Relaxed structures from a DFT study of Hf on C's site in Si2CN4 (Aea2)

They can include metastable forms and reference structures, such as a clean host or a free molecule. Learned potentials proposed many of the starting structures, and made any amorphous part.

A periodic cell (C11HfN48Si24), relaxed in r2SCAN with forces of up to 0.26 eV/Å left:
84
Lattice="10.9346 0 0 5.4673 -6.963 -7.2743 5.4673 6.963 -7.2743" pbc="T T T"
C 16.395 -0.002 -14.3
Hf 10.935 0.001 -12.832
N 19.826 -1.001 -12.04
N 12.972 1.002 -12.041
C 13.604 -0.061 -11.93
C 19.194 0.06 -11.924
N 14.091 -1.144 -11.796
N 18.703 1.141 -11.787
Si 13.174 -4.155 -9.703
Si 7.68 -4.096 -9.71
Si 10.441 -2.864 -9.718
Si 15.893 -2.833 -9.703
Si 16.897 2.841 -9.703
Si 11.422 2.858 -9.716
Si 14.178 4.102 -9.71
Si 8.687 4.158 -9.701
N 10.893 -1.212 -9.598
C 10.935 -0.003 -9.56
N 10.975 1.206 -9.578
N 16.293 -1.197 -9.534
C 16.396 0.005 -9.536
N 16.497 1.207 -9.509
N 14.368 -3.16 -8.952
N 8.916 -3.142 -8.958
N 12.946 3.144 -8.961
N 7.487 3.17 -8.953
N 11.649 -3.811 -8.943
N 17.104 -3.779 -8.944
N 10.211 3.803 -8.946
N 15.689 3.79 -8.945
Si 11.47 -4.149 -7.267
Si 8.719 -2.824 -7.276
Si 14.176 -2.759 -7.283
Si 7.678 2.762 -7.287
Si 13.143 2.825 -7.279
Si 10.389 4.144 -7.271
Si 5.888 -4.114 -7.246
Si 15.97 4.12 -7.246
N 13.541 -1.197 -7.096
C 8.295 -0.01 -7.07
C 13.563 0.01 -7.066
N 8.301 1.195 -7.115
N 11.055 -5.765 -6.98
N 8.312 -1.213 -6.976
N 13.558 1.214 -6.987
N 10.798 5.763 -6.996
N 5.232 -5.526 -6.739
N 5.691 5.534 -6.744
N 7.493 -3.798 -6.56
N 15.729 -2.879 -6.562
N 6.128 2.885 -6.562
N 14.366 3.8 -6.562
N 12.999 -3.811 -6.527
N 10.248 -3.164 -6.535
N 11.613 3.164 -6.538
N 8.861 3.806 -6.529
Si 7.571 -4.172 -4.902
Si 10.342 -2.812 -4.852
Si 4.88 -2.745 -4.857
Si 6.043 2.746 -4.858
Si 11.515 2.815 -4.856
Si 8.778 4.116 -4.852
Si 14.285 4.172 -4.903
Si 13.081 -4.119 -4.848
N 10.541 -1.145 -4.58
C 10.929 0.002 -4.605
N 11.314 1.149 -4.585
N 5.089 -1.143 -4.383
C 5.465 0 -4.428
N 5.839 1.143 -4.379
N 6.117 -3.709 -4.108
N 11.599 -3.709 -4.099
N 8.864 -3.347 -4.105
N 3.402 -3.241 -4.095
N 7.52 3.245 -4.096
N 12.99 3.352 -4.103
N 4.802 3.704 -4.109
N 10.258 3.709 -4.098
N 8.265 -1.231 -2.294
C 2.728 0.028 -2.273
C 8.201 -0.024 -2.274
N 2.643 1.233 -2.307
N 2.832 -1.174 -2.21
N 8.115 1.181 -2.226

A periodic cell (C11HfN48Si24, charge +2), relaxed in r2SCAN with forces of up to 0.29 eV/Å left:
84
Lattice="10.9346 0 0 5.4673 -6.963 -7.2743 5.4673 6.963 -7.2743" pbc="T T T"
C 16.21 0.122 -14.321
N 13.647 -1.101 -12.109
N 19.371 -1.106 -11.952
C 19.178 0.084 -11.94
N 18.993 1.275 -11.877
C 13.657 0.091 -11.762
N 13.631 1.269 -11.574
Si 7.641 -4.124 -9.786
Si 13.119 -4.126 -9.678
Si 10.362 -2.811 -9.709
Si 15.881 -2.848 -9.671
Si 11.395 2.826 -9.665
Si 16.889 2.776 -9.732
Si 8.663 4.16 -9.7
Si 14.158 4.18 -9.664
N 10.666 -1.166 -9.466
C 16.469 -0.062 -9.454
N 16.569 1.139 -9.48
N 16.381 -1.265 -9.374
C 10.812 0.032 -9.427
N 10.949 1.23 -9.332
N 17.064 -3.934 -8.968
N 14.343 -3.143 -8.953
N 7.476 3.141 -8.962
N 12.922 3.188 -8.955
N 15.658 3.704 -8.96
N 10.195 3.887 -8.96
N 11.602 -3.742 -8.945
N 8.857 -3.246 -8.942
Si 6.056 -4.355 -7.275
Si 11.471 -4.05 -7.266
Si 8.709 -2.847 -7.273
Si 14.247 -2.805 -7.27
Si 7.64 2.73 -7.298
Si 13.056 2.83 -7.279
Si 15.831 4.012 -7.294
Si 10.297 4.261 -7.291
N 6.479 -6.037 -7.048
N 11.171 -5.73 -6.996
N 8.267 -1.239 -7.032
N 14.06 -1.133 -6.99
C 8.193 -0.039 -7.034
C 13.69 0.022 -7.01
N 8.142 1.17 -6.98
N 13.328 1.18 -6.978
N 10.18 5.983 -7.042
Hf 7.514 6.232 -7
N 5.808 5.387 -6.869
N 8.734 3.886 -6.553
N 7.527 -3.835 -6.474
N 12.962 -3.679 -6.522
N 15.71 -3.418 -6.531
N 10.224 -3.142 -6.513
N 6.102 2.998 -6.528
N 11.548 3.354 -6.547
N 14.311 3.779 -6.548
Si 13.109 -4.076 -4.857
Si 4.932 -2.88 -4.888
Si 11.401 2.928 -4.882
Si 14.182 4.212 -4.886
Si 7.664 -4.081 -4.766
Si 10.38 -2.728 -4.838
N 5.421 -1.262 -4.78
Si 5.946 2.756 -4.805
Si 8.658 4.159 -4.824
C 5.523 -0.067 -4.673
C 10.901 0.098 -4.672
N 11.017 1.3 -4.671
N 10.794 -1.104 -4.619
N 5.637 1.128 -4.515
N 6.113 -3.832 -4.075
N 11.585 -3.742 -4.109
N 3.384 -3.072 -4.104
N 8.847 -3.049 -4.087
N 7.46 3.207 -4.083
N 12.905 3.317 -4.136
N 4.727 3.754 -4.104
N 10.18 3.876 -4.104
N 2.678 1.17 -2.597
C 2.683 0.011 -2.336
N 8.03 1.215 -2.159
C 8.205 0.023 -2.112
N 8.38 -1.168 -1.996
N 2.669 -1.17 -1.918

A periodic cell (C11HfN48Si24, charge -2), relaxed in r2SCAN with forces of up to 0.23 eV/Å left:
84
Lattice="10.9346 0 0 5.4673 -6.963 -7.2743 5.4673 6.963 -7.2743" pbc="T T T"
C 16.406 -0.01 -14.344
Hf 10.808 0.166 -12.857
C 19.614 0.083 -12.052
N 12.986 1.056 -12.028
C 13.586 -0.021 -11.947
N 19.301 -1.195 -11.789
N 14.071 -1.108 -11.826
N 18.721 1.034 -11.793
Si 10.438 -2.876 -9.752
Si 7.68 -4.12 -9.71
Si 13.189 -4.13 -9.709
Si 15.901 -2.778 -9.713
Si 11.438 2.85 -9.714
Si 16.91 2.852 -9.698
Si 8.696 4.14 -9.718
Si 14.2 4.117 -9.7
N 10.884 -1.219 -9.623
C 10.956 -0.014 -9.568
N 16.179 -1.132 -9.513
C 16.338 0.06 -9.497
N 11.062 1.192 -9.539
N 16.435 1.258 -9.393
N 11.67 -3.787 -8.952
N 17.143 -3.659 -8.953
N 8.942 -3.191 -8.956
N 14.39 -3.161 -8.951
N 12.956 3.166 -8.956
N 7.499 3.174 -8.945
N 10.217 3.783 -8.946
N 15.711 3.841 -8.938
Si 11.507 -4.16 -7.278
Si 5.924 -4.041 -7.272
Si 8.765 -2.819 -7.291
Si 14.171 -2.796 -7.27
Si 7.677 2.79 -7.282
Si 13.138 2.817 -7.27
Si 10.4 4.14 -7.272
Si 15.926 4.149 -7.205
N 11.027 -5.772 -7.089
N 8.416 -1.181 -7.064
N 13.514 -1.235 -7.101
C 8.348 0.022 -7.1
C 13.518 -0.028 -7.097
N 8.314 1.227 -7.078
N 13.484 1.175 -7.045
N 10.815 5.754 -7.02
N 5.321 -5.497 -6.939
N 15.733 -2.852 -6.551
N 6.134 2.915 -6.565
N 5.56 5.556 -6.633
N 13.017 -3.851 -6.526
N 7.509 -3.714 -6.543
N 10.277 -3.188 -6.532
N 11.6 3.144 -6.533
N 14.354 3.739 -6.539
N 8.866 3.831 -6.533
Si 7.586 -4.138 -4.899
Si 6.049 2.766 -4.865
Si 8.783 4.158 -4.859
Si 14.219 4.216 -4.867
Si 13.144 -4.314 -4.832
Si 10.392 -2.864 -4.844
Si 4.864 -2.737 -4.844
Si 11.506 2.797 -4.844
N 10.571 -1.195 -4.581
C 10.866 -0.023 -4.612
N 11.14 1.152 -4.597
N 5.952 1.119 -4.453
N 5.101 -1.131 -4.362
C 5.52 -0.003 -4.45
N 11.634 -3.754 -4.096
N 6.121 -3.701 -4.109
N 8.887 -3.342 -4.094
N 3.397 -3.226 -4.103
N 13.015 3.139 -4.12
N 7.534 3.272 -4.1
N 4.786 3.635 -4.107
N 10.271 3.758 -4.106
N 8.26 -1.215 -2.323
C 8.206 -0.007 -2.294
N 8.123 1.197 -2.252
N 2.85 -1.193 -2.188
C 2.693 0.005 -2.182
N 2.552 1.202 -2.13

A periodic cell (C11HfN48Si24, charge -3, atomic moments summing to 0.7 μB), relaxed in r2SCAN with forces of up to 0.21 eV/Å left:
84
Lattice="10.9346 0 0 5.4673 -6.963 -7.2743 5.4673 6.963 -7.2743" pbc="T T T"
C 16.429 -0.004 -14.334
Hf 20.517 0.074 -14.306
C 19.34 -0.046 -12.27
C 13.674 0.036 -11.918
N 13.485 1.227 -11.912
N 13.889 -1.15 -11.847
N 19.245 -1.248 -11.765
N 18.938 1.073 -11.735
Si 13.18 -4.255 -9.703
Si 7.682 -4.112 -9.68
Si 10.453 -2.827 -9.726
Si 15.869 -2.812 -9.705
Si 11.477 2.847 -9.731
Si 16.974 2.779 -9.699
Si 8.743 4.159 -9.716
Si 14.22 4.185 -9.665
N 10.825 -1.187 -9.489
N 16.045 -1.15 -9.491
C 10.938 0.013 -9.543
C 16.419 -0.008 -9.454
N 11.063 1.213 -9.527
N 16.764 1.138 -9.344
N 12.984 3.146 -8.963
N 15.711 3.645 -8.961
N 11.67 -3.769 -8.947
N 17.147 -3.641 -8.934
N 8.951 -3.188 -8.947
N 14.388 -3.24 -8.945
N 7.538 3.213 -8.947
N 10.256 3.793 -8.949
Si 11.522 -4.149 -7.282
Si 8.799 -2.802 -7.278
Si 14.205 -2.821 -7.283
Si 7.708 2.831 -7.282
Si 13.142 2.782 -7.29
Si 10.423 4.142 -7.274
Si 15.932 4.103 -7.281
Si 5.95 -4.007 -7.234
N 13.491 -1.281 -7.136
N 8.498 -1.153 -7.052
C 13.478 -0.074 -7.122
C 8.375 0.045 -7.095
N 13.419 1.127 -7.057
N 8.286 1.246 -7.081
N 11.064 -5.767 -7.042
N 5.433 5.642 -7.013
N 10.848 5.759 -7.015
N 5.283 -5.421 -6.854
N 13.058 -3.889 -6.532
N 7.534 -3.676 -6.529
N 10.309 -3.18 -6.514
N 15.767 -2.786 -6.545
N 6.182 3.008 -6.545
N 11.624 3.155 -6.525
N 14.385 3.654 -6.526
N 8.899 3.837 -6.525
Si 7.671 -4.088 -4.871
Si 6.044 2.799 -4.857
Si 14.223 4.149 -4.87
Si 13.197 -4.298 -4.837
Si 10.446 -2.859 -4.822
Si 4.915 -2.734 -4.835
Si 11.494 2.804 -4.839
Si 8.748 4.174 -4.843
N 10.853 -1.226 -4.562
C 10.957 -0.025 -4.599
N 5.677 1.181 -4.562
N 11.07 1.177 -4.594
C 5.447 0.011 -4.456
N 5.187 -1.157 -4.287
N 11.659 -3.85 -4.108
N 6.166 -3.706 -4.118
N 3.422 -3.212 -4.105
N 8.918 -3.177 -4.096
N 13.018 3.115 -4.102
N 7.544 3.202 -4.101
N 4.81 3.741 -4.108
N 10.272 3.785 -4.111
N 7.895 1.071 -2.343
N 2.914 -1.168 -2.202
C 2.714 0.02 -2.163
N 8.334 -1.21 -2.109
N 2.529 1.211 -2.085
C 8.498 0.05 -1.807

A periodic cell (C11HfN48Si24, charge +1, atomic moments summing to 0.7 μB), relaxed in r2SCAN with forces of up to 0.16 eV/Å left:
84
Lattice="10.9346 0 0 5.4673 -6.963 -7.2743 5.4673 6.963 -7.2743" pbc="T T T"
C 16.246 0.114 -14.313
N 13.587 -1.072 -12.125
N 19.387 -1.124 -11.991
C 19.185 0.064 -11.964
N 18.986 1.254 -11.883
C 13.642 0.127 -11.816
N 13.66 1.309 -11.634
Si 7.64 -4.113 -9.781
Si 13.124 -4.137 -9.683
Si 10.372 -2.83 -9.726
Si 15.876 -2.84 -9.671
Si 11.391 2.828 -9.67
Si 16.89 2.774 -9.731
Si 8.647 4.158 -9.69
Si 14.169 4.166 -9.638
N 10.69 -1.18 -9.516
C 16.474 -0.066 -9.467
C 10.823 0.02 -9.473
N 16.606 1.126 -9.543
N 10.952 1.22 -9.381
N 16.358 -1.262 -9.341
N 17.072 -3.898 -8.966
N 14.341 -3.148 -8.955
N 10.181 3.876 -8.956
N 11.608 -3.751 -8.943
N 8.868 -3.241 -8.945
N 7.464 3.141 -8.948
N 12.912 3.182 -8.947
N 15.648 3.645 -8.939
Si 6.078 -4.305 -7.262
Si 11.472 -4.057 -7.262
Si 8.727 -2.809 -7.278
Si 14.244 -2.815 -7.271
Si 7.633 2.716 -7.277
Si 13.029 2.806 -7.274
Si 15.864 3.931 -7.254
Si 10.279 4.258 -7.285
N 6.399 -5.964 -7.064
N 8.349 -1.179 -7.103
C 8.334 0.019 -7.079
N 11.184 -5.724 -6.981
N 14.039 -1.146 -6.991
C 13.639 -0.003 -7.018
N 13.237 1.141 -6.996
N 8.355 1.228 -7.004
N 10.27 5.962 -7.04
Hf 7.314 6.247 -7.015
N 5.667 5.387 -6.911
N 8.705 3.917 -6.557
N 7.528 -3.72 -6.466
N 12.966 -3.69 -6.516
N 15.705 -3.389 -6.524
N 10.238 -3.126 -6.51
N 6.08 2.811 -6.529
N 11.526 3.339 -6.538
N 14.309 3.695 -6.54
Si 13.11 -4.091 -4.852
Si 4.93 -2.875 -4.881
Si 11.386 2.947 -4.867
Si 14.192 4.183 -4.902
Si 7.673 -4.033 -4.788
Si 10.388 -2.715 -4.832
N 5.39 -1.255 -4.772
Si 5.957 2.698 -4.81
Si 8.633 4.195 -4.837
N 10.812 -1.089 -4.622
C 5.531 -0.076 -4.579
C 10.903 0.116 -4.646
N 11.007 1.319 -4.613
N 5.685 1.099 -4.326
N 6.123 -3.814 -4.071
N 11.59 -3.731 -4.104
N 3.383 -3.09 -4.095
N 8.859 -3.026 -4.07
N 7.462 3.21 -4.086
N 12.898 3.328 -4.132
N 4.731 3.716 -4.115
N 10.163 3.912 -4.108
N 2.673 1.176 -2.591
C 2.672 0.017 -2.324
N 8.059 1.21 -2.154
C 8.22 0.015 -2.097
N 8.38 -1.178 -1.979
N 2.645 -1.168 -1.919

A periodic cell (C11HfN48Si24, charge +2), relaxed in r2SCAN with forces of up to 0.39 eV/Å left:
84
Lattice="10.9346 0 0 5.4673 -6.963 -7.2743 5.4673 6.963 -7.2743" pbc="T T T"
C 16.338 0.097 -14.26
N 19.205 -1.176 -11.862
C 19.156 0.027 -11.914
N 19.103 1.232 -11.904
N 13.918 -1.187 -11.714
C 13.69 -0.002 -11.744
N 13.482 1.188 -11.698
Si 7.812 -4.176 -9.753
Si 13.057 -4.104 -9.662
Si 15.867 -2.939 -9.707
Si 10.369 -2.692 -9.664
Si 16.926 2.659 -9.673
Si 8.629 4.133 -9.653
Si 14.243 4.184 -9.654
Si 11.416 2.934 -9.634
N 10.626 -1.049 -9.403
C 16.522 -0.199 -9.407
C 10.847 0.138 -9.373
N 16.566 1.008 -9.42
N 16.495 -1.418 -9.336
N 11.058 1.324 -9.277
N 17.106 -4.107 -8.989
N 11.597 -3.64 -8.894
N 14.384 -3.281 -8.917
N 8.86 -3.149 -8.888
N 7.497 3.07 -8.907
N 12.94 3.368 -8.915
N 15.755 3.726 -8.938
N 10.185 3.953 -8.929
N 16.618 -5.461 -8.266
Si 14.212 -2.814 -7.257
Si 13.125 2.867 -7.27
Si 6.006 -4.18 -7.195
Si 11.433 -4.046 -7.227
Si 8.687 -2.814 -7.194
Si 7.67 2.762 -7.206
Si 15.923 4.119 -7.205
Si 10.357 4.24 -7.228
N 5.462 5.724 -7.154
N 13.979 -1.152 -7.095
C 13.715 0.031 -7.132
N 13.458 1.21 -7.133
N 11.016 -5.667 -7.002
N 8.15 -1.248 -6.896
C 8.153 -0.038 -6.938
N 8.151 1.167 -6.908
N 10.715 5.863 -6.925
N 7.517 -3.898 -6.465
N 12.955 -3.707 -6.489
N 15.704 -3.273 -6.467
N 10.233 -3.061 -6.452
N 6.136 3.053 -6.473
N 11.6 3.237 -6.529
N 8.843 3.825 -6.495
N 14.369 3.776 -6.508
Si 11.478 2.823 -4.881
Si 14.197 4.194 -4.857
Si 7.65 -4.164 -4.752
Si 13.132 -4.142 -4.831
Si 4.909 -2.798 -4.799
Si 10.408 -2.823 -4.757
Si 5.954 2.812 -4.785
Si 8.704 4.145 -4.812
N 11.2 1.131 -4.703
N 5.281 -1.171 -4.621
C 5.414 0.026 -4.551
C 11.031 -0.045 -4.549
N 5.538 1.217 -4.407
N 10.893 -1.225 -4.215
N 11.594 -3.886 -4.071
N 3.372 -3.12 -4.059
N 8.856 -3.122 -4.056
N 7.482 3.185 -4.057
N 12.981 3.192 -4.104
N 10.218 3.676 -4.086
N 4.759 3.85 -4.057
N 6.124 -3.757 -4.047
N 2.904 1.163 -2.363
C 2.738 -0.018 -2.264
N 2.416 -1.209 -2.1
N 8.875 -1.019 -2.088
C 8.259 0.064 -2.136
N 7.772 1.149 -2.122
Hf 11.074 -0.552 -1.582

A periodic cell (C11HfN48Si24), relaxed in r2SCAN with forces of up to 0.28 eV/Å left:
84
Lattice="10.9346 0 0 5.4673 -6.963 -7.2743 5.4673 6.963 -7.2743" pbc="T T T"
C 16.403 -0.019 -14.304
N 13.135 1.014 -12.369
C 13.553 -0.096 -11.999
C 19.081 -0.051 -11.827
N 18.943 1.146 -11.848
N 19.186 -1.254 -11.725
N 13.916 -1.201 -11.735
Si 13.148 -4.185 -9.678
Si 10.401 -2.87 -9.697
Si 15.807 -2.733 -9.722
Si 11.441 2.793 -9.693
Si 16.923 2.856 -9.678
Si 8.735 4.135 -9.704
Si 14.173 4.078 -9.708
Si 7.58 -4.127 -9.641
N 15.96 -1.065 -9.567
C 10.906 -0.042 -9.465
C 16.349 0.07 -9.489
N 11.116 1.147 -9.475
N 10.702 -1.229 -9.403
N 16.719 1.21 -9.369
N 11.625 -3.821 -8.939
N 17.09 -3.516 -8.935
N 8.907 -3.298 -8.938
N 14.33 -3.169 -8.936
N 12.944 3.156 -8.929
N 7.482 3.289 -8.92
N 10.221 3.752 -8.925
N 15.668 3.753 -8.939
Si 11.467 -4.161 -7.262
Si 5.818 -3.912 -7.271
Si 8.72 -2.818 -7.291
Si 14.114 -2.726 -7.273
Si 7.645 2.817 -7.265
Si 15.945 4.195 -7.251
Si 13.159 2.851 -7.247
Si 10.394 4.115 -7.247
Hf 6.634 -6.606 -7.073
N 16.118 -5.421 -7.064
N 8.378 -1.178 -7.126
N 13.455 -1.166 -7.14
C 8.287 0.025 -7.146
C 13.531 0.038 -7.07
N 8.22 1.229 -7.124
N 5.764 5.642 -7.054
N 11.078 -5.785 -6.972
N 10.753 5.752 -7.028
N 13.583 1.238 -6.947
N 7.435 -3.698 -6.553
N 12.979 -3.794 -6.512
N 10.22 -3.215 -6.524
N 15.67 -2.778 -6.513
N 6.106 2.984 -6.526
N 11.618 3.157 -6.496
N 8.855 3.815 -6.507
N 14.36 3.852 -6.518
Si 7.566 -4.175 -4.918
Si 13.129 -4.187 -4.848
Si 10.351 -2.9 -4.841
Si 4.898 -2.744 -4.808
Si 11.468 2.747 -4.828
Si 5.987 2.774 -4.84
Si 8.738 4.085 -4.825
Si 14.191 4.123 -4.828
N 10.566 -1.242 -4.552
C 10.827 -0.064 -4.599
N 11.076 1.118 -4.588
C 5.455 -0.008 -4.385
N 5.619 1.183 -4.407
N 5.285 -1.197 -4.262
N 6.104 -3.797 -4.104
N 11.616 -3.797 -4.094
N 8.863 -3.404 -4.091
N 3.395 -3.201 -4.09
N 13.004 3.052 -4.075
N 7.505 3.161 -4.086
N 10.251 3.743 -4.096
N 4.784 3.774 -4.1
N 8.291 -1.248 -2.332
N 3.007 -1.109 -2.314
C 8.187 -0.048 -2.264
N 8.057 1.15 -2.178
C 2.605 -0.001 -2.134
N 2.141 1.113 -1.806

A periodic cell (C11HfN48Si24, charge -1, atomic moments summing to 0.6 μB), relaxed in r2SCAN with forces of up to 0.19 eV/Å left:
84
Lattice="10.9346 0 0 5.4673 -6.963 -7.2743 5.4673 6.963 -7.2743" pbc="T T T"
C 16.36 0.007 -14.284
N 19.577 -1.038 -12.493
C 19.219 0.071 -12.07
C 13.644 -0.008 -11.851
N 13.766 -1.21 -11.829
N 13.546 1.197 -11.79
N 18.897 1.178 -11.751
Si 13.149 -4.28 -9.665
Si 7.678 -4.054 -9.719
Si 10.44 -2.816 -9.701
Si 15.841 -2.844 -9.69
Si 16.976 2.735 -9.725
Si 11.443 2.856 -9.717
Si 14.251 4.143 -9.667
Si 8.709 4.194 -9.693
N 10.79 -1.175 -9.46
C 16.452 -0.06 -9.507
C 10.936 0.025 -9.483
N 16.898 1.058 -9.544
N 11.068 1.223 -9.45
N 16.025 -1.183 -9.426
N 17.125 -3.704 -8.951
N 12.941 3.239 -8.967
N 15.672 3.48 -8.954
N 11.63 -3.807 -8.936
N 14.353 -3.267 -8.942
N 8.921 -3.15 -8.944
N 7.515 3.201 -8.944
N 10.225 3.818 -8.948
Si 5.909 -4.182 -7.273
Si 11.461 -4.148 -7.259
Si 8.71 -2.849 -7.259
Si 14.202 -2.848 -7.28
Si 7.721 2.744 -7.285
Si 13.111 2.774 -7.319
Si 15.982 3.922 -7.297
Si 10.382 4.147 -7.267
Hf 15.096 6.709 -7.272
N 13.374 1.118 -7.182
N 8.358 1.172 -7.173
N 16.112 -5.624 -7.071
N 13.601 -1.277 -7.07
C 13.508 -0.078 -7.149
C 8.314 -0.031 -7.093
N 5.563 5.461 -7.092
N 11.032 -5.759 -6.959
N 8.29 -1.232 -6.967
N 10.769 5.771 -6.985
N 14.407 3.585 -6.551
N 13.003 -3.857 -6.516
N 7.499 -3.844 -6.541
N 10.252 -3.156 -6.518
N 15.747 -2.975 -6.542
N 6.18 2.825 -6.519
N 11.622 3.193 -6.533
N 8.871 3.782 -6.512
Si 14.289 4.162 -4.957
Si 7.658 -4.151 -4.856
Si 4.932 -2.781 -4.856
Si 13.123 -4.112 -4.835
Si 10.384 -2.773 -4.842
Si 6.02 2.736 -4.813
Si 11.5 2.886 -4.847
Si 8.702 4.13 -4.832
N 10.784 -1.139 -4.612
C 11.02 0.046 -4.605
N 11.28 1.227 -4.552
N 5.296 -1.192 -4.419
C 5.437 0.001 -4.399
N 5.553 1.199 -4.294
N 6.134 -3.782 -4.12
N 11.609 -3.763 -4.108
N 3.414 -3.17 -4.097
N 8.857 -3.117 -4.104
N 7.54 3.093 -4.078
N 12.99 3.405 -4.105
N 4.823 3.817 -4.121
N 10.236 3.788 -4.104
C 8.194 -0.089 -2.46
C 2.731 0.064 -2.276
N 2.595 1.261 -2.33
N 2.888 -1.132 -2.203
N 8.033 1.075 -1.954
N 8.723 -1.159 -1.886

A periodic cell (C11HfN48Si24, charge -1, atomic moments summing to 0.6 μB), relaxed in r2SCAN with forces of up to 0.16 eV/Å left:
84
Lattice="10.9346 0 0 5.4673 -6.963 -7.2743 5.4673 6.963 -7.2743" pbc="T T T"
C 16.375 0.021 -14.305
N 19.611 -1.04 -12.393
C 19.21 0.07 -12.016
N 13.85 -1.141 -11.834
C 13.694 0.056 -11.841
N 13.573 1.258 -11.764
N 18.861 1.179 -11.739
Si 13.131 -4.256 -9.712
Si 7.681 -4.07 -9.705
Si 15.849 -2.875 -9.679
Si 10.433 -2.799 -9.7
Si 16.961 2.731 -9.722
Si 11.451 2.883 -9.711
Si 8.697 4.182 -9.691
N 16.828 1.056 -9.553
Si 14.255 4.201 -9.634
N 10.765 -1.151 -9.473
C 16.429 -0.079 -9.492
C 10.948 0.044 -9.488
N 11.121 1.237 -9.45
N 16.05 -1.218 -9.387
N 12.94 3.294 -8.952
N 11.634 -3.778 -8.937
N 17.121 -3.749 -8.934
N 14.363 -3.32 -8.933
N 8.916 -3.142 -8.938
N 7.512 3.175 -8.947
N 15.675 3.508 -8.95
N 10.216 3.82 -8.945
Si 11.458 -4.125 -7.261
Si 8.715 -2.823 -7.255
Si 14.198 -2.842 -7.287
Si 7.727 2.756 -7.278
Si 13.121 2.803 -7.312
Si 16.011 3.927 -7.292
Si 10.386 4.163 -7.268
Si 5.922 -4.173 -7.235
C 13.521 -0.056 -7.18
N 13.408 1.144 -7.187
N 8.405 1.202 -7.15
N 13.597 -1.259 -7.135
C 8.345 -0.003 -7.085
N 5.703 5.426 -7.071
Hf 15.203 6.675 -7.09
N 11.039 -5.744 -6.994
N 8.31 -1.204 -6.97
N 10.794 5.784 -6.995
N 5.243 -5.623 -6.93
N 7.507 -3.799 -6.521
N 12.998 -3.844 -6.512
N 10.252 -3.139 -6.506
N 15.741 -2.956 -6.543
N 6.176 2.794 -6.53
N 11.625 3.207 -6.527
N 14.415 3.627 -6.544
N 8.869 3.819 -6.517
Si 4.919 -2.76 -4.854
Si 14.285 4.155 -4.932
Si 7.663 -4.098 -4.835
Si 13.11 -4.108 -4.831
Si 10.385 -2.753 -4.828
Si 6.016 2.758 -4.826
Si 11.496 2.895 -4.843
Si 8.707 4.182 -4.841
N 10.81 -1.13 -4.586
C 11.033 0.056 -4.595
N 11.284 1.237 -4.553
N 5.25 -1.168 -4.408
C 5.409 0.025 -4.411
N 5.542 1.219 -4.326
N 11.597 -3.762 -4.104
N 6.134 -3.742 -4.11
N 3.407 -3.175 -4.096
N 8.853 -3.05 -4.081
N 7.512 3.193 -4.094
N 12.986 3.396 -4.091
N 4.815 3.813 -4.111
N 10.23 3.792 -4.1
N 7.872 1.019 -2.453
C 2.73 0.052 -2.269
N 2.632 1.254 -2.319
N 2.851 -1.148 -2.2
C 8.44 0.122 -1.769
N 8.771 -1.134 -1.724

A periodic cell (C11HfN48Si24, charge -2), relaxed in r2SCAN:
84
Lattice="10.9346 0 0 5.4673 -6.963 -7.2743 5.4673 6.963 -7.2743" pbc="T T T"
C 16.404 0.007 -14.315
N 19.091 1.111 -12.198
N 13.761 -1.243 -11.887
C 13.63 -0.04 -11.925
N 13.499 1.159 -11.894
C 19.179 -0.001 -11.629
N 19.35 -1.129 -11.285
Si 7.759 -4.007 -9.796
Si 11.485 2.855 -9.769
Si 14.172 4.275 -9.759
Si 13.254 -4.3 -9.656
Si 10.514 -2.799 -9.728
Si 15.931 -2.76 -9.731
Si 16.918 2.938 -9.684
Si 8.759 4.208 -9.745
C 10.974 0.027 -9.552
N 10.968 1.234 -9.639
N 16.199 -1.088 -9.502
C 16.375 0.104 -9.479
N 10.966 -1.175 -9.416
N 16.542 1.301 -9.408
N 11.704 -3.821 -8.976
N 17.2 -3.656 -9.002
N 8.997 -3.127 -8.969
N 14.417 -3.148 -8.993
N 12.998 3.179 -9.005
N 7.531 3.257 -8.981
N 10.269 3.826 -8.989
N 15.713 3.938 -8.94
N 12.944 0.927 -7.434
Si 13.094 2.628 -7.359
Si 6.046 -4.208 -7.346
Si 11.525 -4.149 -7.309
Si 8.8 -2.795 -7.3
Si 14.278 -2.83 -7.312
Si 7.668 2.882 -7.305
Si 10.431 4.137 -7.303
N 5.536 -5.764 -7.177
C 13.399 -0.159 -7.194
Si 15.663 4.057 -7.193
C 8.219 0.034 -7.088
N 7.976 1.217 -7.115
Hf 14.719 -6.484 -7.05
N 11.105 -5.761 -6.981
N 8.456 -1.15 -7.02
N 10.771 5.778 -7.017
N 13.801 -1.264 -6.913
N 13.082 -3.875 -6.571
N 7.591 -3.787 -6.576
N 10.339 -3.142 -6.556
N 15.803 -3.103 -6.579
N 11.644 3.183 -6.57
N 14.433 3.076 -6.468
N 6.207 3.322 -6.529
N 8.929 3.772 -6.539
N 15.06 5.437 -6.34
Si 14.384 4.298 -5.057
Si 13.192 -4.172 -4.871
Si 7.728 -4.15 -4.902
Si 4.987 -2.79 -4.905
Si 10.461 -2.792 -4.874
Si 6.065 2.838 -4.868
Si 11.568 2.889 -4.873
Si 8.762 4.103 -4.848
C 5.472 0.016 -4.656
N 5.682 1.198 -4.712
N 5.227 -1.161 -4.558
N 10.861 -1.16 -4.629
C 11.032 0.039 -4.63
N 11.224 1.232 -4.592
N 6.22 -3.731 -4.158
N 13.059 3.353 -4.179
N 11.685 -3.775 -4.115
N 3.479 -3.218 -4.127
N 8.969 -3.223 -4.135
N 7.616 3.045 -4.095
N 4.871 3.797 -4.104
N 10.309 3.834 -4.136
N 8.213 -1.074 -2.601
N 2.924 -1.116 -2.269
C 2.788 0.09 -2.32
N 2.662 1.287 -2.333
C 8.529 -0.171 -1.717
N 8.24 1.161 -1.686
